DFT results

Within r²SCAN, the (11-22) surface of Ti2Co3Si (space group P63/mmc) is found to have a surface energy of 2.50 J/m^2.
Experiment gives Sr2MgMoO6 (I4/m) a band gap of 2.7 eV (powder, diffuse reflectance). Within HSE06, Sr2MgMoO6 (space group I4/m) is found to have a calculated Eg (direct) of 3.56 eV.
Na3Ge5TaO14 (space group P321) was studied in derived from HSE06, and from the study of self-trapping (r2SCAN, with the carrier's self-interaction removed), where its calculated Eg − STH level depth equals 0.84 eV.
Within r²SCAN, La2SiO5 (space group Cmc2_1) is found to have a magnetic moment per atom of 0.00 Bohr magnetons per atom.
A neutral Re vacancy (V_Re) in InRe3N6 (space group P6_322) was studied in r²SCAN (remark: unsure), where its ΔM_tot per vacancy equals 0.00 Bohr magnetons.
Within PBEsol, K2Mo6Se3S3 (space group P-3) is found to have a magnetic moment per atom of 0.00 Bohr magnetons per atom.
Within r²SCAN, Ba3FeW2O12 (space group C2/c) is found to have a magnetic moment per atom of 0.00 Bohr magnetons per atom.
Within r²SCAN, AuHf3N2 (space group Cmcm) is found to have a magnetic moment per atom of 0.00 Bohr magnetons per atom.
ScHfAsP (space group P4/nmm) was studied in r2SCAN+rVV10, where its magnetic moment per atom equals 0.00 Bohr magnetons per atom.
Within r²SCAN, the (11-21) face of Ti9O2N4 (space group P-3c1) is found to have a surface energy of 2.47 J/m^2.
Within r²SCAN, the (10-1) face of La2NiPtO6 (space group P2_1/c) is found to have a surface energy of 1.53 J/m^2.
Within r²SCAN, the (-124) face of Zn2Ga2S5 (space group P1) is found to have a surface energy of 0.61 J/m^2.
Within HSE06, Sr2AlNbO6 (space group Fm-3m) is found to have a calculated Eg (direct) of 4.61 eV, a calculated band-gap energy (incl. SOC) of 4.58 eV, a crystallographic density Dx of 5.54 g/cm^3 and an energy relative to competing phases of -30 meV/atom.
Within r²SCAN, the (201) face of Mg2ScO2(BO3) (space group Pbam) is found to have a depth of the valence band maximum below the vacuum level in semilocal DFT of 6.33 eV and an EA (semi-local DFT) of 1.06 eV.
Within r2SCANh, Y2Mo3N6 (space group P6_3/mcm) is found to have an E_f of -1.15 eV atom⁻¹.
A neutral Nb vacancy (V_Nb) in Nb3Ge (space group P4_2/n) (μ_Nb at the Nb-rich limit) was studied in r²SCAN, where its energy of formation equals 2.61 eV.
Mg2AlO2(BO3) (space group Pbam) was studied in r²SCAN, where its G-modulus equals 102 GPa and its Young modulus equals 259 GPa.
Experimentally, InPO4 (Cmcm) has a band gap of 4.5 eV (orthorhombic). Within GW (G0W0@r2SCAN), CrVO4-type InPO4 (space group Cmcm) (start: r²SCAN) is found to have a calculated VBM–CBM gap of 5.64 eV.
pyrochlore Gd2Mn2O7 was studied in r²SCAN, where its E_f equals -2.87 eV atom⁻¹.
Within r²SCAN, Hf2TiO3N2 (space group Cmc2_1) is found to have a G-modulus of 80 GPa and a Young modulus of 210 GPa.
Within r2SCAN+rVV10, the (010) face of NaAgF4 (space group Cmc2_1) (remark: the crystal distorts in a learned potential) is found to have a depth of the valence band maximum below the vacuum level in semilocal DFT of 9.06 eV and an EA (semi-local DFT) of 6.83 eV.
SrAg7FeV7F48 (space group Cm) was studied in r2SCANh (remark: the magnetic order is undecided), where its highest magnetic moment on any atom equals 3.97 Bohr magnetons and its μ_0M_s equals 0.05 T.
The (031) face of Cr2GeO6 (space group Pmn2_1) was studied in r²SCAN, where its surface energy equals 1.17 J/m^2.
TiNiZn2 (space group F-43m) was studied in r²SCAN, where its bulk elastic modulus equals 148 GPa.
Within r²SCAN, the (010) face of Mg23SnN16 (space group P1) (remark: may be polar) is found to have a surface energy of 1.23 J/m^2.
Within r2SCAN+U, Cu2MgMn2O6 (space group C2/m) is found to have a G-modulus of 45 GPa and a Young modulus of 122 GPa.
Within r2SCAN+rVV10, Be4As2O (space group I-42d) is found to have a crystallographic density Dx of 3.41 g/cm^3, an energy relative to competing phases of 242 meV/atom and an E_coh per atom of 4.25 eV atom⁻¹.
Within r²SCAN, MgNiIn2 (space group Cmcm) is found to have a crystallographic density Dx of 6.78 g/cm^3, an energy relative to competing phases of 16 meV/atom, an E_coh per atom of 2.97 eV atom⁻¹ and a DOS at EF of 0.34 per eV per atom.
Within r²SCAN, Ca4HfN4 (space group P-1) is found to have an E_f of -1.36 eV atom⁻¹.
Within r2SCAN+rVV10, ordered W0.5Mo0.5O3 (space group P2_1/c) is found to have a bulk elastic modulus of 48 GPa.
Within PBEsol, the (110) face of Ti4Ge3 (space group I-43d) is found to have a work function of 3.56 eV.
NiPt3Si4 (space group Pm) was studied in PBEsol, where its bulk elastic modulus equals 194 GPa.